Calculated properties

| crystal | symmetry | theory | result | experiment |
|---|---|---|---|---|
| CsCeCdSe3 | Cmcm | r²SCAN | lattice parameter a 4.401 Å; b-axis lattice constant 16.092 Å; lattice parameter c 11.489 Å | a = 4.388, b = 15.758, c = 11.424 Å (153 K, diffraction, on the paper's own axes) |
| CaB4O7 | P21/c | HSE06 | lattice parameter a 7.865 Å; b-axis lattice constant 9.855 Å; lattice parameter c 14.427 Å; β angle 120.88 degrees | - |
| ferroelectric lithium niobate | - | r2SCAN0 | lattice parameter a 5.106 Å; lattice parameter c 13.777 Å | a = 5.148 Å (trigonal, single crystal) |
| Co3Sn2S2 | R-3m | BEEF-vdW | lattice parameter a 5.422 Å; lattice parameter c 13.253 Å | a = 5.364, c = 13.166 Å (298 K, neutron powder diffraction) |
| Cs2CuNbSe4 | Fddd | revPBE | lattice parameter a 5.885 Å; b-axis lattice constant 15.449 Å; lattice parameter c 27.159 Å | a = 5.804, b = 14.486, c = 25.418 Å (293 K, diffraction, on the paper's own axes) |
| RbSn2Br5 | I4/mcm | r2SCAN+D4 | lattice parameter a 8.500 Å; lattice parameter c 14.853 Å | a = 8.433, c = 14.735 Å (tetragonal, (NH4)Pb2Br5 type, 295 K, neutron powder diffraction) |
| thallium lead iodide (TlPbI3) | Cmcm | HSEsol | lattice parameter a 4.589 Å; b-axis lattice constant 14.992 Å; lattice parameter c 11.674 Å | a = 4.625, b = 14.885, c = 11.857 Å (diffraction, on the paper's own axes) |
| Pd3P2S8 | P-3m1 | GGA-PBEsol | lattice parameter a 6.942 Å; lattice parameter c 7.259 Å | a = 6.836, c = 7.239 Å (trigonal, single crystal) |
| Pd2In3 | P-3m1 | r2SCAN+rVV10 | lattice parameter a 4.537 Å; lattice parameter c 5.516 Å | a = 4.537, c = 5.508 Å |
| KOH | P21/c | r2SCAN+rVV10 | lattice parameter a 5.533 Å; b-axis lattice constant 3.946 Å; lattice parameter c 7.776 Å; β angle 110.77 degrees | a = 5.947 Å (77 K, neutron powder diffraction, on the paper's own axes) |
| alpha-TiAu | - | r2SCAN0 | lattice parameter a 3.282 Å; lattice parameter c 6.146 Å | a = 3.33 Å (TiCu type (B11), room-temperature phase) |
| GdSi | Pnma | rev-vdW-DF2 | lattice parameter a 7.992 Å; b-axis lattice constant 3.851 Å; lattice parameter c 5.740 Å | a = 7.973, b = 3.858, c = 5.753 Å (diffraction, on the paper's own axes) |
| europium phosphate (EuPO4) | P21/c | vdW-DF2 | lattice parameter a 6.570 Å; b-axis lattice constant 7.078 Å; lattice parameter c 8.275 Å; β angle 126.44 degrees | b = 6.864 Å (powder X-ray diffraction, on the paper's own axes) |
| strontium magnesium fluoride (SrMgF4) | P21 | revPBE+D3 | lattice parameter a 7.610 Å; b-axis lattice constant 17.109 Å; lattice parameter c 7.873 Å; β angle 104.89 degrees | - |
| LaIr3 | R-3m | AM05 | lattice parameter a 5.334 Å; lattice parameter c 26.318 Å | a = 5.32, c = 26.34 Å (rhombohedral PuNi3 type, hexagonal setting, diffraction) |
| 1T-titanium diselenide | - | BEEF-vdW | lattice parameter a 3.569 Å; lattice parameter c 6.552 Å | a = 3.535 Å (CdI2 type) |
| Re2Al | I4/mmm | revTPSS | lattice parameter a 2.970 Å; lattice parameter c 9.559 Å | a = 2.98, c = 9.58 Å (powder) |
| Li2MoO4 | R-3 | optB88-vdW | lattice parameter a 14.364 Å; lattice parameter c 9.590 Å | a = 14.338, c = 9.588 Å |
| chalcopyrite ZnSnAs2 | I-42d | RPBE | lattice parameter a 6.006 Å; lattice parameter c 12.044 Å | a = 5.851, c = 11.704 Å (chalcopyrite, 298 K) |
| NaGe3P3 | Pmc21 | vdW-DF-cx | lattice parameter a 3.624 Å; b-axis lattice constant 8.369 Å; lattice parameter c 10.326 Å | a = 3.628, b = 8.407, c = 10.332 Å (93 K, diffraction, on the paper's own axes) |
| CsCl-type ammonium chloride | P-43m | r2SCAN+D3 | lattice parameter a 3.803 Å | - |
| LuMnO3 | P63cm | r2SCAN+D4 | lattice parameter a 5.992 Å; lattice parameter c 11.374 Å | a = 6.046, c = 11.394 Å (hexagonal YMnO3 type) |
| portlandite (calcium hydroxide) | - | HSE06+D3 | lattice parameter a 3.558 Å; lattice parameter c 4.749 Å | a = 3.584, c = 4.896 Å (CdI2 type) |
| cubic Y2O3 | Ia-3 | r2SCAN+D3 | lattice parameter a 10.583 Å | a = 10.604 Å (bixbyite) |
| rhombohedral germanium telluride | - | vdW-DF3-opt2 | lattice parameter a 4.205 Å; lattice parameter c 10.734 Å | a = 4.173, c = 10.691 Å (300 K, diffraction) |
| rhodochrosite (manganese carbonate) | R-3c | GGA-PBEsol | lattice parameter a 4.743 Å; lattice parameter c 15.385 Å | a = 4.768, c = 15.635 Å (rhodochrosite, single crystal, X-ray diffraction) |
| YNiAl2 | Cmcm | HSEsol | lattice parameter a 3.982 Å; b-axis lattice constant 10.231 Å; lattice parameter c 6.793 Å | - |
| orthorhombic vanadium pentoxide | Pmmn | r2SCANh | lattice parameter a 3.536 Å; b-axis lattice constant 11.439 Å; lattice parameter c 4.403 Å | a = 11.52 Å (oP14, on the paper's own axes) |
| Cs2Cd3Te4 | Ibam | vdW-DF2 | lattice parameter a 7.074 Å; b-axis lattice constant 13.649 Å; lattice parameter c 16.065 Å | a = 6.667, b = 13.01, c = 15.39 Å (diffraction, on the paper's own axes) |
| δ-AuSn | - | GGA-PBE | lattice parameter a 4.415 Å; lattice parameter c 5.662 Å | a = 4.314, c = 5.512 Å (NiAs type) |
| Sc5Sn3 | P63/mcm | RPBE | lattice parameter a 8.533 Å; lattice parameter c 6.164 Å | a = 8.35, c = 6.055 Å (diffraction) |
| Bi3O4Cl | C2/c | revTPSS | lattice parameter a 19.257 Å; b-axis lattice constant 5.693 Å; lattice parameter c 5.700 Å; β angle 106.50 degrees | - |